{"formula": "trigonal AgCr₂GaO₈", "sg": "P3̄, No. 147", "xc": "r²SCAN", "mh (∥ ab) [m_0]": 14, "hole mass parallel to the c-axis [m_0]": 8.0}
{"formula": "triclinic C₂₈H₃₂CdN₂O₄P₂S₄", "sg": "P1̄, No. 2", "xc": "r2SCAN+rVV10", "mh* (13° from a) [m_0]": 16, "hole effective mass at 15° from the b axis [m_0]": 21}
{"formula": "trigonal Br₉Cs₃GeSn₂", "sg": "P3̄m1, No. 164", "xc": "r2SCAN+rVV10", "mh (∥ ab) [m_0]": 0.055, "hole mass parallel to the c-axis [m_0]": 0.056}
{"formula": "monoclinic B₂Ga₄O₉", "sg": "C2/m, No. 12", "xc": "r²SCAN", "effective hole mass parallel to b [m_0]": 4.9, "mh at 2° to the (001) plane normal [m_0]": 7.1}
{"formula": "monoclinic Br₂I₄Rb₂V", "sg": "C2/m, No. 12", "xc": "r2SCAN+U+rVV10", "effective hole mass parallel to b [m_0]": 0.63, "mh at 30° to the (001) plane normal [m_0]": 1.1, "mh* at 5° from [101̄] [m_0]": 5.2}
{"formula": "hexagonal CuS₇SiY₃", "sg": "P6₃, No. 173", "xc": "r²SCAN", "mh (∥ ab) [m_0]": 1.2, "hole mass parallel to the c-axis [m_0]": 4.3}
{"formula": "rhombohedral AcN₃Np", "sg": "R3̄c, No. 167", "xc": "r²SCAN", "mh (∥ ab) [m_0]": 0.93, "hole mass parallel to the c-axis [m_0]": 1.2}
{"formula": "Tl3PbZn2F9", "sg": "P-3m1", "xc": "r²SCAN", "mh (∥ ab) [m_0]": 1.4, "hole mass parallel to the c-axis [m_0]": 1.2}
{"formula": "Sr2CmNbO6", "sg": "P21/c", "xc": "r²SCAN", "effective hole mass parallel to b [m_0]": 5.6, "hole mass 15° off the bc-plane normal [m_0]": 9.7, "effective hole mass along a direction tilted 15° from the c axis [m_0]": 47}
{"formula": "monoclinic Ba₂LaO₆W", "sg": "C2/m, No. 12", "xc": "r2SCAN+U", "effective hole mass along a direction tilted 14° from the c axis [m_0]": 3.5, "effective hole mass parallel to b [m_0]": 3.6, "hole mass 14° off the bc-plane normal [m_0]": 17}
{"formula": "Rb2Pu3ZrO12", "sg": "Cm", "xc": "r²SCAN", "effective hole mass along a direction tilted 2° from the c axis [m_0]": 3.6, "hole mass 2° off the bc-plane normal [m_0]": 19, "effective hole mass parallel to b [m_0]": 29}
{"formula": "monoclinic Rb₂Sc₂Te₆U", "sg": "C2/m, No. 12", "xc": "r2SCAN+rVV10", "hole effective mass along the a axis [m_0]": 0.38, "effective hole mass parallel to b [m_0]": 0.84, "effective hole mass along the ab-plane normal [m_0]": 19}
{"formula": "monoclinic Co₂F₆Na", "sg": "C2/m, No. 12", "xc": "r2SCAN+U", "hole effective mass along the a axis [m_0]": 20, "effective hole mass parallel to b [m_0]": 48}
{"formula": "CsKSe", "sg": "Pnma", "xc": "r2SCAN+rVV10", "effective hole mass parallel to b [m_0]": 3.1, "hole effective mass along the a axis [m_0]": 4.9, "hole mass parallel to the c-axis [m_0]": 9.5}
{"formula": "orthorhombic C₂₄H₈", "sg": "Cmc2₁, No. 36", "xc": "r2SCAN+rVV10", "hole mass parallel to the c-axis [m_0]": 2.3, "hole effective mass along the a axis [m_0]": 6.7, "effective hole mass parallel to b [m_0]": 6.8}
{"formula": "Ag2MgFeF7", "sg": "Imma", "xc": "r2SCAN+U", "hole effective mass along the a axis [m_0]": 17, "hole mass parallel to the c-axis [m_0]": 18, "effective hole mass parallel to b [m_0]": 42}
{"formula": "tetragonal PbTe", "sg": "I4/mmm, No. 139", "xc": "r2SCAN+rVV10", "mh (∥ ab) [m_0]": 1.3, "hole mass parallel to the c-axis [m_0]": 0.16, "experiment": "PbTe (halite, Fm-3m): hole mass 0.14 m_e (density-of-states)"}
{"formula": "triclinic C₁₁H₉ClN₂O₄", "sg": "P1̄, No. 2", "xc": "r2SCAN+rVV10", "mh at 14° to the (001) plane normal [m_0]": 2.4, "hole effective mass at 7° from the b axis [m_0]": 5.9, "hole mass 3° off the bc-plane normal [m_0]": 40}
{"formula": "Cs2CdHfS4", "sg": "Fddd", "xc": "r2SCAN+rVV10", "hole effective mass along the a axis [m_0]": 1.7, "effective hole mass parallel to b [m_0]": 4.7, "hole mass parallel to the c-axis [m_0]": 21}
{"formula": "trigonal Mg₃Sb₂", "sg": "P3̄m1, No. 164", "xc": "r2SCAN+rVV10", "mh (∥ ab) [m_0]": 1.1, "hole mass parallel to the c-axis [m_0]": 0.12, "experiment": "hole mass 0.9 m_e (single crystal, in the basal plane, 20 K, ARPES band curvature along Gamma-K), hole mass 0.16 m_e (single crystal, along c, 20 K, ARPES band curvature along Gamma-A)"}
{"formula": "monoclinic Ag₂KPSSe₃", "sg": "Cm, No. 8", "xc": "r2SCAN+rVV10", "mh at 15° to the (001) plane normal [m_0]": 0.44, "effective hole mass parallel to b [m_0]": 0.45, "mh* (15° from a) [m_0]": 0.62}
{"formula": "C4H8F2O6Pb2S2", "sg": "C2/c", "xc": "r2SCAN+rVV10", "effective hole mass parallel to b [m_0]": 2.1, "hole mass parallel to the c-axis [m_0]": 2.2}
{"formula": "monoclinic Mg₂NbPt₃Sb₃", "sg": "Cc, No. 9", "xc": "r²SCAN", "effective hole mass along a direction tilted 5° from the c axis [m_0]": 0.32, "effective hole mass parallel to b [m_0]": 0.76, "hole mass 5° off the bc-plane normal [m_0]": 1.4}
{"formula": "tetragonal CoK₅O₂Te", "sg": "P4/mmm, No. 123", "xc": "r2SCAN+rVV10", "mh (∥ ab) [m_0]": 16}
{"formula": "C14H12N2O3", "sg": "Cc", "xc": "r2SCAN+rVV10", "mh at 2° to the (001) plane normal [m_0]": 1.4, "mh* (2° from a) [m_0]": 46}
{"formula": "monoclinic AgBr₁₂Mn₅", "sg": "C2/m, No. 12", "xc": "r2SCAN+U+rVV10", "hole effective mass along the a axis [m_0]": 2.2, "effective hole mass parallel to b [m_0]": 4.5, "effective hole mass along the ab-plane normal [m_0]": 22}
{"formula": "orthorhombic Mn₂O₈WZr", "sg": "Cmmm, No. 65", "xc": "r2SCAN+U", "effective hole mass parallel to b [m_0]": 0.64, "hole effective mass along the a axis [m_0]": 4.8, "hole mass parallel to the c-axis [m_0]": 5.4}
{"formula": "RbKIn2Br4", "sg": "P2/m", "xc": "r2SCAN+rVV10", "hole effective mass along the a axis [m_0]": 3.4, "effective hole mass parallel to b [m_0]": 4.1, "effective hole mass along the ab-plane normal [m_0]": 6.1}
{"formula": "monoclinic Na₄P₂S₆", "sg": "C2/m, No. 12", "xc": "r²SCAN", "effective hole mass parallel to b [m_0]": 0.76, "hole mass 24° off the bc-plane normal [m_0]": 3.5, "effective hole mass along a direction tilted 24° from the c axis [m_0]": 7.4}
{"formula": "triclinic C₁₈H₂₀O₂", "sg": "P1̄, No. 2", "xc": "r2SCAN+rVV10", "mh* (10° from b*) [m_0]": 3.4, "mh* at 5° from [101] [m_0]": 10}
{"formula": "trigonal CaIrP₂Rh", "sg": "P3₂21, No. 154", "xc": "r²SCAN", "mh (∥ ab) [m_0]": 1.6, "hole mass parallel to the c-axis [m_0]": 0.70}
{"formula": "monoclinic C₈H₆AgNO₂", "sg": "P2₁/c, No. 14", "xc": "r2SCAN+rVV10", "effective hole mass parallel to b [m_0]": 4.8, "hole mass parallel to the c-axis [m_0]": 5.6}